Benchmark for NiGa2S4 (P-3m1)

Band gap
- calculated, r²SCAN: 1.18 eV
- calculated, PBE: 0.64 eV
- calculated, HSE06: 2.09 eV
- calculated, r²SCAN+rVV10: 1.13 eV
- lab: 1.6 eV (0 K, indirect absorption edge against temperature)
- lab: 1.5 eV (optical gap, trigonal layered, single crystal, reflectance with Kramers-Kronig analysis)

Curie-Weiss temperature
- calculated, r²SCAN+rVV10: -36 K
- lab: -80 K (from the magnetic susceptibility)

Lattice constant a
- calculated, rev-vdW-DF2: 3.618 Å
- lab: 3.624 Å (trigonal layered, diffraction)
- lab: 3.627 Å (trigonal layered)